First-principles data

Within PET-OMAD-S (machine-learned potential), Cs2BaCaZnSe4 [Cm] ((010) biaxial strain, ε = +3%) is found to have a volume of 37 Å³ per atom.
Within r2SCAN, WIr3O8 [R-3] is found to have a volume of 10 Å³ per atom.
Within PBEsol, Ti2RuMoC4 [P2/m] is found to have a volume of 10 Å³ per atom.
Zr2Ta2SiGe [Cmcm] was studied in PET-MAD-S 1.6 (machine-learned potential), where its volume equals 18 Å³ per atom.
Within optB88-vdW, SrAuSi2P3 [P21/m] is found to have a volume of 23 Å³ per atom.
WAl [P4/nmm] was studied in WC, where its volume equals 15 Å³ per atom.
BaMgS2 [Cmcm] was studied in PBEsol+D3, where its volume equals 25 Å³ per atom.
ScMn2Si2 [I4/mmm] was studied in r2SCAN (remark: doubtful), where its volume equals 15 Å³ per atom.
Ga2PSb [C2/m] was studied in PET-OMat-S (machine-learned potential), where its volume equals 21 Å³ per atom.
Within r2SCAN, rock-salt strontium oxide [Fm-3m] ((001) biaxial strain, ε = +1.6%) is found to have a volume of 18 Å³ per atom. When unstrained SrO (Fm-3m) is measured, the volume is 17.18 Å³/atom (diffraction).
Mg2PdO4 [Cmmm] was studied in vdW-DF3-opt2, where its volume equals 11 Å³ per atom.
HfSnO4 [Cmmm] (-1.5% biaxial strain in the (100) plane) was studied in PBEsol, where its volume equals 12 Å³ per atom.
CuSnP2 [I-42d] was studied in r2SCAN, where its volume equals 21 Å³ per atom.
Sn2STe [Cm] was studied in PBEsol, where its volume equals 27 Å³ per atom.
TlIn4I5 [Immm] was studied in LDA, where its volume equals 38 Å³ per atom.
RhZn2Ga [P4/mmm] was studied in PET-MAD-S 1.6 (machine-learned potential), where its volume equals 14 Å³ per atom.
Within r2SCAN, Pt4Si3Ge5 [P-43m] is found to have a volume of 17 Å³ per atom.
Within PBEsol, HgGa2S2Se2 [C2] (under 2 GPa pressure) is found to have a volume of 23 Å³ per atom.
hafnium triselenide (HfSe3) [P21/m] was studied in HSE06+D3(BJ), where its volume equals 22 Å³ per atom.
Pd2InHf [P4/mmm] was studied in TPSS, where its volume equals 18 Å³ per atom.
Within MACE-MPA-0+D3(BJ) (machine-learned potential), Zn5S2SeTe2 [R3m] (+1.5% uniaxial strain along [1-100]) is found to have a volume of 24 Å³ per atom.
zinc-blende mercury selenide [F-43m] was studied in PBEsol+D3(BJ), where its volume equals 28 Å³ per atom. In experiments on it, the volume is 28.15 Å³/atom (diffraction).
MgLaPtAu [R3m] was studied in r2SCAN, where its volume equals 22 Å³ per atom.
B2 LuZn was studied in PBEsol, where its volume equals 20 Å³ per atom. Experimentally, it has a volume of 21.27 Å³/atom (diffraction).